{"formula": "corundum-type In2O3", "xc": "SevenNet-0+D3(BJ) (machine-learned potential)", "volume [Å³/atom]": 13.1, "expt.": "volume = 12.61 Å³/atom (diffraction)"}
{"formula": "scotlandite (PbSO3)", "case": "(010) slab, 5.4 Å film", "xc": "LAK", "electron affinity [eV]": 2.72}
{"formula": "Ag-Ni-Cu-Al compound AgNiCuAl", "sg": "P4mm", "case": "(110) slab, 6.2 Å film", "xc": "r2SCAN", "remark": "doubtful: it includes the strain energy of another functional's geometry", "surface energy [J/m2]": 1.43}
{"formula": "BiSbSe3", "sg": "R3m", "case": "sheet, 3 layers", "xc": "SevenNet-0+D3(BJ) (machine-learned potential)", "cleavage energy [J/m2]": 0.41}
{"formula": "HfSiO4", "sg": "Pmmm", "xc": "LAK", "remark": "doubtful: it includes the strain energy of another functional's geometry", "formation energy [eV/atom]": -3.08, "expt.": "HfSiO4 (I41/amd): formation enthalpy = -2050 kJ/mol, or -3.542 eV/atom (powder, 298 K, drop solution calorimetry)"}
{"formula": "Mg2Zn2SSeTe2", "sg": "Pm", "xc": "PBEsol", "hole mass (harmonic mean over directions) [m_e]": 0.393, "energy of mixing from Mg4SSeTe2 and Zn4SSeTe2 in the Pm structure [meV/atom]": 26.73}
{"formula": "Ru3Ga4", "sg": "P-1", "case": "Hg substituting for Ga (6-fold site), under -0.5% of biaxial strain in the (100) plane, 1 in 20", "xc": "PBEsol", "lattice constant a [Å]": 4.047, "lattice constant b [Å]": 5.072, "lattice constant c [Å]": 6.207, "mean distance from the doped site to its 6 nearest neighbours [Å]": 2.792, "change in volume per atom [%]": 0.412}
{"formula": "ordered Hf0.5Ti0.5O2(100) slab", "sg": "I-4m2", "case": "7.8 Å film", "xc": "rSCAN", "remark": "doubtful: it includes the strain energy of another functional's geometry", "surface energy [J/m2]": 0.88}